Co$_2$NiGe$_6$ [#164], at 3 GPa / DFT-LDA / volume per atom: 14 A^3/atom
IrNi3Si4 [R3] / r2SCAN+rVV10 / volume per atom: 12 A^3/atom
TaSbO$_5$ [#63] / PET-OMat-S (machine-learned potential) / volume per atom: 19 A^3/atom
Ta2MoLi [Fm-3m] / PET-OMat-S (machine-learned potential) / volume per atom: 16 A^3/atom
α-rhombohedral boron, -1.6% biaxial strain in the (10-10) plane / GGA-PBEsol / volume per atom: 7 A^3/atom [measured: unstrained B (R-3m): volume = 7.32 Å³/atom (diffraction)]
Mg$_4$As$_2$O$_9$ [#147], P-3 order with 67% unlike pairs / GGA-PBE / volume per atom: 10 A^3/atom
HfTa$_2$WC$_4$ [#160] / GGA-PBEsol / volume per atom: 11 A^3/atom
fluorite-type AuGa$_2$ / r²SCAN / volume per atom: 19 A^3/atom [measured: volume = 18.57 Å³/atom (diffraction)]
CdCuO$_2$ [#156], +1.6% uniaxial strain along [0001] / GGA-PBEsol / volume per atom: 14 A^3/atom
HfTi$_6$C$_7$ [#166] / GGA-PBE / volume per atom: 11 A^3/atom
RuGe [P63/mmc], started as wurtzite / MACE-MPA-0 (machine-learned potential) / volume per atom: 19 A^3/atom
CoNi3Si8 [C2/m], +1% uniaxial strain along [010] / GFN1-xTB (tight binding) / volume per atom: 15 A^3/atom
CdZnS2 [R3m] / Stillinger-Weber (force field) / volume per atom: 22 A^3/atom
Sb$_4$S$_3$Te$_3$ [#12] / PET-MAD-S 1.6+D3(BJ) (machine-learned potential) / volume per atom: 29 A^3/atom
rock salt hafnium monocarbide / rSCAN / volume per atom: 12 A^3/atom
VHf$_3$N$_4$ [#166], at 1.5 GPa / r²SCAN / volume per atom: 11 A^3/atom
CaVAsO6 [Cm] / r²SCAN / volume per atom: 14 A^3/atom
Ba$_2$TaOsO$_6$ [#123] / MACE-MPA-0 (machine-learned potential) / volume per atom: 14 A^3/atom
Si$_4$GeSn$_3$ [#35] / revTPSS / volume per atom: 26 A^3/atom
gamma′-Ni$_2$Fe$_2$N / GGA-PBEsol / volume per atom: 10 A^3/atom
SiGe [#187], -1.5% biaxial strain in the (10-10) plane / PET-OMat-S (machine-learned potential) / volume per atom: 21 A^3/atom
ThHf$_2$O$_6$ [#162] / GGA-PBEsol / volume per atom: 14 A^3/atom
Ta$_2$Nb$_2$C$_2$TeS [#25], +1% uniaxial strain along [010] / RPBE / volume per atom: 15 A^3/atom
InCu3O2 [Pmma] / GGA-PBE / volume per atom: 16 A^3/atom
C15 NbCr$_2$, +2.4% biaxial strain in the (001) plane / GGA-PBEsol / volume per atom: 14 A^3/atom [measured: unstrained NbCr2 (Fd-3m): volume = 14.13 Å³/atom (diffraction)]
HfRuCoNi [#216] / PET-OMat-S (machine-learned potential) / volume per atom: 14 A^3/atom
AgIn [#123] / r²SCAN / volume per atom: 20 A^3/atom
HgZnS$_2$ [#156], -2.4% biaxial strain in the (0001) plane / DFT-LDA / volume per atom: 21 A^3/atom
ScInN$_2$ [#8], -1.5% uniaxial strain along [010] / PET-MAD-S 1.6+D3(BJ) (machine-learned potential) / volume per atom: 12 A^3/atom
rock salt scandium mononitride, -2.25% biaxial strain in the (001) plane / GGA-PBEsol / volume per atom: 11 A^3/atom [measured: unstrained ScN (Fm-3m): volume = 11.39 Å³/atom (diffraction)]
monoclinic ZrO2 [P21/c] / DFT-LDA / volume per atom: 11 A^3/atom [measured: volume = 11.70 Å³/atom (diffraction)]
selenium (Se) [#152] / PBE+D3 / volume per atom: 26 A^3/atom [measured: volume = 27.26 Å³/atom (diffraction)]